Simulation summary

Within r²SCAN, Mg3Co2Ru [P-3m1] is found to have an atomic volume of 15.2 Å3/atom.
LaSc3Si3 [P-1] was studied in r²SCAN, where its atomic volume equals 21.2 Å3/atom.
Within PBE0, low cristobalite (silica) is found to have an atomic volume of 15.2 Å3/atom. Experiment gives it a volume of 14.11 Å³/atom (10 K, diffraction).
BaC8 [Cmmm] (spin-restricted) was studied in r²SCAN, where its atomic volume equals 12.4 Å3/atom.
GaRuO4 [I4_1md] was studied in HSE, where its atomic volume equals 10.2 Å3/atom.
A15 Nb3Ir was studied in r²SCAN, where its atomic volume equals 17.1 Å3/atom. As measured, Nb3Ir (Pm-3n) has a volume of 16.89 Å³/atom (diffraction).
Sr3Lu(BO3)3 [R-3] was studied in HSE, where its atomic volume equals 12.9 Å3/atom.
MnInO(AsO4) [P-1] was studied in r²SCAN+U+rVV10, where its atomic volume equals 12.7 Å3/atom.
Li2SrCr2Se5 [P1] was studied in r²SCAN, where its atomic volume equals 21.7 Å3/atom.
Ga3AlO6 [C2] was studied in r²SCAN, where its atomic volume equals 10.2 Å3/atom.
Within r²SCAN, MnCoPtSi [F-43m] is found to have an atomic volume of 13.0 Å3/atom.
Within r²SCAN, Ba3Y2P4 [I4/mmm] is found to have an atomic volume of 29.7 Å3/atom.
Fe5Si2S [P4/nmm] was studied in r²SCAN, where its atomic volume equals 12.8 Å3/atom.
Within r²SCAN, CaRuSb2Te6 [C2/m] is found to have an atomic volume of 31.9 Å3/atom.
Within r²SCAN+rVV10, CuZnP [F-43m] (spin-restricted) is found to have an atomic volume of 14.7 Å3/atom.
Fe4SnSe3S2 [C2/c] was studied in r²SCAN+rVV10, where its atomic volume equals 22.5 Å3/atom.
SrC3 [P21/c] was studied in r²SCAN+rVV10, where its atomic volume equals 15.2 Å3/atom.
CuZnMnGaO4 [I-4] was studied in HSEsol, where its atomic volume equals 11.9 Å3/atom.
Within r²SCAN, InMoN2 [P6_3/mmc] is found to have an atomic volume of 12.9 Å3/atom.
Within r²SCAN+U, SrTi3O4 [C2/m] is found to have an atomic volume of 13.3 Å3/atom.
CuNiHfO4 [Pc] was studied in r²SCAN+U, where its atomic volume equals 10.8 Å3/atom.
Within r²SCAN, Pt2GeSi [Pmn21] is found to have an atomic volume of 15.7 Å3/atom.
K5GeO3(NH)(NH2) [P-1] was studied in r²SCAN, where its atomic volume equals 16.0 Å3/atom.
Within r²SCAN0, Na5LaO4 [Pmmn] is found to have an atomic volume of 16.7 Å3/atom.
Within r²SCAN+rVV10, Cd2Zn5Fe2S10 [P-4] is found to have an atomic volume of 20.8 Å3/atom.
Within r²SCAN+rVV10, Zr2Te3F2 [P-1] is found to have an atomic volume of 25.2 Å3/atom.
Cd2GeTe4 [I-4] was studied in HSE06+D3, where its atomic volume equals 31.2 Å3/atom.
Within r²SCAN, Sr3GaSb3 [C2/m] (spin-restricted) is found to have an atomic volume of 35.2 Å3/atom. Experimentally, Sr3GaSb3 (P21/c) has a volume of 33.64 Å³/atom (diffraction).
Sr2Y2O5 [C2/m] was studied in r²SCAN, where its atomic volume equals 16.8 Å3/atom.
Within r²SCAN, AgTiNbO5 [P-1] is found to have an atomic volume of 12.7 Å3/atom.
Within r²SCAN+rVV10, Mn2VS3 [R-3c] is found to have an atomic volume of 16.4 Å3/atom.
CoRh2 [Immm] was studied in r²SCAN, where its atomic volume equals 13.2 Å3/atom.